Compound  Space group  Case  Theory  Volume [Å³ per atom]  experimental value
tetragonal HgTa2O6  #136  -  PBEsol  12.7  -
tetragonal VCuAl  #129  ε_biax = -1.5% in the (100) plane  BEEF-vdW  13.5  -
rhombohedral C6H12N3OP  #160  under an applied pressure of 8 GPa  r2SCAN+D3(BJ)  6.2  C6H12N3OP (R3m) at ambient pressure: volume = 7.89 Å³/atom (diffraction)
Ca2CrSbO6  C2/m  -  MACE-MPA-0+D3(BJ) (machine-learned potential)  11.8  -
BeSiN2  P3m1  -  PBEsol  8.4  BeSiN2 (Pna21): volume = 8.36 Å³/atom (diffraction)
MoCuAl2  P4/mmm  -2.4% biaxial strain in the (100) plane  PBEsol  13.5  -
tetragonal Y5AgSe8  #82  -  PBEsol  22.5  -
triclinic Al4SiGeS10  #1  -  PET-OMat-S (machine-learned potential)  24.9  -